{"compound": "Ag6GaSn", "space_group": "Pmm2", "method": "PET-MAD-S 1.6 (machine-learned potential)", "K0 [GPa]": 78}
{"compound": "WMoSSe3", "space_group": "P3m1", "system": "-2.25% biaxial strain in the (0001) plane", "method": "PBE+D3(BJ)", "average volume per atom [Å³/atom]": 18.5}
{"compound": "SnSi3", "space_group": "Fmm2", "system": "biaxially strained by -0.75% in the (010) plane", "method": "PBE", "frequency of the lowest Γ-point optical mode (negative values denote imaginary frequencies) [cm-1]": 93.05}
{"compound": "W4MoC5", "space_group": "Cm", "system": "[010] axis strained uniaxially by -3%", "method": "r2SCAN", "d_max from W to its first coordination shell [angstrom]": 2.210, "mean transverse normal strain [%]": 0.629}
{"compound": "MnTi2SnO6", "space_group": "R3", "system": "+1% biaxial strain in the (0001) plane", "method": "PBEsol", "out-of-plane strain normal to (0001) [%]": -1.165}
{"compound": "Mg4ZnO5", "space_group": "I4/m", "system": "biaxially strained by +2% in the (001) plane", "method": "PET-OMAD-S (machine-learned potential)", "energy relative to the unstrained structure [meV per atom]": 6.684, "average in-plane stress (σxx + σyy)/2 (tensile > 0) [GPa]": 5.351}
{"compound": "Ag3Cu2NiSn2", "space_group": "Pmm2", "system": "biaxially strained by -1% in the (010) plane", "method": "LDA", "remark": "doubtful", "energy relative to the unstrained structure [meV per atom]": 1.700}
{"compound": "InAl3Sb2As2", "space_group": "Amm2", "method": "PBEsol", "remark": "without LO-TO splitting", "highest phonon wavenumber at q = 0 (without LO–TO splitting) [cm-1]": 338}
{"compound": "CrVO3", "space_group": "R3c", "method": "AM05+U", "magnetic moment [μB/atom]": 0.20}
{"compound": "TlTi5S8", "space_group": "C2/m", "system": "biaxially strained by +2.4% in the (001) plane", "method": "r2SCAN", "d_max from S to its first coordination shell [angstrom]": 2.544, "out-of-plane strain normal to (001) [%]": -2.278}
{"compound": "SnGeO4", "space_group": "P2/c", "system": "+2% equibiaxial strain in (001), other strain components zero", "method": "SCAN", "remark": "doubtful", "hole effective mass (harmonic mean over directions) [m0]": 3.760}
{"compound": "Hf6NiSb2", "space_group": "P-62m", "system": "biaxially strained by -1% in the (0001) plane", "method": "PBE", "theoretical bandgap energy [eV]": 0.00}
{"compound": "FeNiB", "space_group": "Fmmm", "system": "-1% biaxial strain in the (100) plane", "method": "PBEsol", "N(E) within ~0.2 eV of EF [states/eV per atom]": 0.804, "DOS spin polarization near EF [%]": -13.39, "maximum spin magnetic moment on a single atom [μB]": 1.630, "energy relative to the unstrained structure [meV per atom]": 2.767, "average in-plane stress (σxx + σyy)/2 (tensile > 0) [GPa]": -4.635}
{"compound": "α-diplatinum silicide", "method": "PBE", "remark": "without LO-TO splitting", "highest phonon wavenumber at q = 0 (without LO–TO splitting) [cm-1]": 322}
{"compound": "B1 rubidium bromide", "system": "biaxially strained by +1.5% in the (110) plane", "method": "PBE", "εs": 5.9, "expt.": "unstrained RbBr (Fm-3m): static permittivity = 5 (at 2 MHz)"}
{"compound": "wurtzite zinc telluride", "space_group": "P63mc", "method": "PET-MAD-S 1.6 (machine-learned potential)", "average volume per atom [Å³/atom]": 28.5, "expt.": "volume = 27.59 Å³/atom (diffraction)"}
{"compound": "Li2BiNbO6", "space_group": "R3", "method": "MACE-MPA-0 (machine-learned potential)", "K0 [GPa]": 75}
{"compound": "NaLuSe2", "space_group": "R-3m", "system": "lattice parameters set to NaLuS2 values", "method": "r2SCAN", "theoretical direct band gap [eV]": 3.088}
{"compound": "Ca4SnBi", "space_group": "P4mm", "method": "PBE", "remark": "without LO-TO splitting", "highest phonon wavenumber at q = 0 (without LO–TO splitting) [cm-1]": 205}
{"compound": "CsAu3SbCl", "space_group": "P3m1", "method": "PBE", "remark": "without LO-TO splitting", "highest phonon wavenumber at q = 0 (without LO–TO splitting) [cm-1]": 209}
{"compound": "NiCuAl", "space_group": "I4mm", "system": "+2% biaxial strain in the (100) plane", "method": "PBEsol", "remark": "doubtful", "average in-plane stress (σxx + σyy)/2 (tensile > 0) [GPa]": 1.320}
{"compound": "W6PtCu", "space_group": "Pm-3", "method": "EAM (force field)", "remark": "without LO-TO splitting", "highest phonon wavenumber at q = 0 (without LO–TO splitting) [cm-1]": 292}
{"compound": "BaPbTi2O6", "space_group": "Amm2", "method": "PBE", "remark": "doubtful", "hole effective mass (harmonic mean over directions) [m0]": 1.496}
{"compound": "CoNi2Si6", "space_group": "Immm", "system": "-2.4% equibiaxial strain in (001), other strain components zero", "method": "PBE", "theoretical bandgap energy [eV]": 0.00}
{"compound": "Pt", "space_group": "Fm-3m", "system": "at 15 GPa", "method": "rSCAN", "average volume per atom [Å³/atom]": 14.6, "expt.": "Pt (Fm-3m) at ambient pressure: volume = 15.09 Å³/atom (diffraction)"}
{"compound": "anatase (titania)", "method": "GW (G0W0@PBE)", "theoretical direct band gap [eV]": 3.928, "expt.": "smallest direct gap = 3.98 eV (anatase, experiment quoted from earlier work)"}
{"compound": "WSTe", "system": "free-standing 2D crystal", "method": "HSE06", "remark": "doubtful", "E_vac − E_VBM [eV]": 4.71}
{"compound": "Co3PdB2", "space_group": "Fmm2", "system": "[001] axis strained uniaxially by -3%", "method": "PBEsol", "unit cell dimension a [angstrom]": 4.379, "lattice parameter b [angstrom]": 7.259, "lattice constant c [angstrom]": 6.895, "theoretical density [g cm⁻³]": 9.239, "average nearest-neighbor distance [angstrom]": 2.132, "distance from cobalt to the closest atom in its first coordination shell [angstrom]": 2.104}
{"compound": "lead scandium tantalum oxide", "space_group": "P4/mmm", "system": "at 8 GPa", "method": "PBE", "average volume per atom [Å³/atom]": 13.2}
{"compound": "Pd2TeSe3", "space_group": "Pc", "system": "biaxially strained by -3% in the (001) plane", "method": "rev-vdW-DF2", "N(E) within ~0.4 eV of EF [states/eV per atom]": 0.507, "energy relative to the unstrained structure [meV per atom]": 7.198}
{"compound": "Hf2ZrNbO8", "space_group": "Pmm2", "system": "-0.8% biaxial strain in the (001) plane", "method": "PBEsol", "energy relative to the unstrained structure [meV per atom]": 2.834, "average in-plane stress (σxx + σyy)/2 (tensile > 0) [GPa]": -4.911}
{"compound": "InGa3Se4", "space_group": "P3m1", "method": "PET-OMat-S+D3(BJ) (machine-learned potential)", "E_form [eV/atom]": -0.52}